First-principles data

formula & space group & case & theory & result & lab value \\
\hline
SrAgSCl & P4/nmm & - & PET-OMAD-S (machine-learned potential) & frequency of the lowest Γ-point optical mode (negative values denote imaginary frequencies) 41.52 cm-1 & - \\
GaTeS & Cmcm & at 4.5 GPa & r2SCAN & frequency of the lowest Γ-point optical mode (negative values denote imaginary frequencies) -134.2 cm-1 & - \\
NaBrF2 & P63/mmc & - & PET-MAD-S 1.6 (machine-learned potential) & frequency of the lowest Γ-point optical mode (negative values denote imaginary frequencies) -43.99 cm-1 & - \\
tetragonal Au$_2$YGe$_2$ & I4/mmm & on the lattice of YPd2Ge2 & HSE06 & frequency of the lowest Γ-point optical mode (negative values denote imaginary frequencies) 25.79 cm-1 & - \\
orthorhombic Cl$_3$F & Cmc2$_1$ & at 6 GPa & PBEsol+D3 & frequency of the lowest Γ-point optical mode (negative values denote imaginary frequencies) -32.81 cm-1 & - \\
trigonal Sn$_3$Pb$_3$S$_4$Se$_2$ & P3m1 & +2% uniaxial strain along [0001] & r2SCAN & frequency of the lowest Γ-point optical mode (negative values denote imaginary frequencies) 23.00 cm-1 & - \\
B2AsN & P-4m2 & +1% biaxial strain in the (001) plane & rev-vdW-DF2 & frequency of the lowest Γ-point optical mode (negative values denote imaginary frequencies) 309.5 cm-1 & - \\
monoclinic CH$_5$NO$_2$ & Pc & - & HSE06+D3(BJ) & frequency of the lowest Γ-point optical mode (negative values denote imaginary frequencies) 53.20 cm-1 & - \\
GaAlN2 & P4/mmm & -1.5% uniaxial strain along [100] & PBEsol & frequency of the lowest Γ-point optical mode (negative values denote imaginary frequencies) 228.5 cm-1; mean high-frequency relative permittivity 6.431; average lattice thermal conductivity at 300 K 27.09 W m-1 K-1; lattice thermal conductivity perpendicular to the c axis at 300 K 29.08 W m-1 K-1; κ$_L$ along the c axis at 300 K 23.09 W m-1 K-1; average lattice thermal conductivity of the isotopically pure crystal at 300 K 27.26 W m-1 K-1 & Al0.5Ga0.5N (alloy, P63mc): electronic permittivity 4.4 (film, in the basal plane, infrared ellipsometry) \\
rhombohedral ZnCd$_3$S$_3$Te & R3m & - & Stillinger-Weber (force field) & frequency of the lowest Γ-point optical mode (negative values denote imaginary frequencies) 104.1 cm-1 & - \\
monoclinic Li$_2$Ge$_4$Sb$_5$As & Cm & - & r2SCAN & frequency of the lowest Γ-point optical mode (negative values denote imaginary frequencies) 38.34 cm-1 & - \\
Sc2RuPt & P4/mmm & +3% biaxial strain in the (100) plane, other dimensions held & HSE06 & frequency of the lowest Γ-point optical mode (negative values denote imaginary frequencies) 115.6 cm-1 & - \\
Cd3IrAu2 & P4/mmm & - & HSE06 & frequency of the lowest Γ-point optical mode (negative values denote imaginary frequencies) 50.25 cm-1 & - \\
Y2LuAlO6 & R-3, rhombohedral & -2% (10-10) biaxial strain & PBEsol & frequency of the lowest Γ-point optical mode (negative values denote imaginary frequencies) 138.2 cm-1; mean high-frequency relative permittivity 4.385; long-wavelength index of refraction (isotropic average) 2.094 & - \\
rhombohedral ZnMg$_3$Ge$_2$O$_8$ & R-3m & - & PBEsol & frequency of the lowest Γ-point optical mode (negative values denote imaginary frequencies) 138.9 cm-1; mean high-frequency relative permittivity 3.745; long-wavelength index of refraction (isotropic average) 1.935; Δn (n$_e$ − n$_o$) -0.042 & - \\
tetragonal SnIrCa & P4/nmm & at 4.5 GPa & HSE06 & frequency of the lowest Γ-point optical mode (negative values denote imaginary frequencies) 97.37 cm-1 & - \\
cubic AgGa$_5$S$_8$ & F-43m & - & PET-MAD-S 1.6 (machine-learned potential) & frequency of the lowest Γ-point optical mode (negative values denote imaginary frequencies) 46.18 cm-1 & - \\
hexagonal LiCsSe & P-6m2 & - & PBEsol & frequency of the lowest Γ-point optical mode (negative values denote imaginary frequencies) 74.52 cm-1; mean high-frequency relative permittivity 4.287; long-wavelength index of refraction (isotropic average) 2.071 & - \\
monoclinic LiO$_8$ & Cm & - & r2SCAN & frequency of the lowest Γ-point optical mode (negative values denote imaginary frequencies) -59.30 cm-1 & - \\
beta-Ga$_2$O$_3$ & - & +1% uniaxial strain along [010] & r2SCAN & frequency of the lowest Γ-point optical mode (negative values denote imaginary frequencies) 110.7 cm-1; average lattice thermal conductivity at 300 K 16.33 W m-1 K-1; average lattice thermal conductivity of the isotopically pure crystal at 300 K 16.48 W m-1 K-1 & unstrained Ga2O3 (β, C2/m): thermal conductivity 0.2 W/(cm K) \\
orthorhombic NiLaO$_3$ & Imma & +0.75% shear strain between [010] and [001] & r2SCAN & frequency of the lowest Γ-point optical mode (negative values denote imaginary frequencies) 59.40 cm-1 & - \\
cubic SnF$_4$ & I-43m & - & r²SCAN+D3(BJ) & frequency of the lowest Γ-point optical mode (negative values denote imaginary frequencies) -62.80 cm-1 & - \\
rhombohedral SnLi$_2$I$_6$ & R-3 & - & rVV10 & frequency of the lowest Γ-point optical mode (negative values denote imaginary frequencies) 50.99 cm-1 & - \\
rhombohedral CrTa$_4$ & R-3m & - & MACE-MPA-0 (machine-learned potential) & frequency of the lowest Γ-point optical mode (negative values denote imaginary frequencies) 109.5 cm-1 & - \\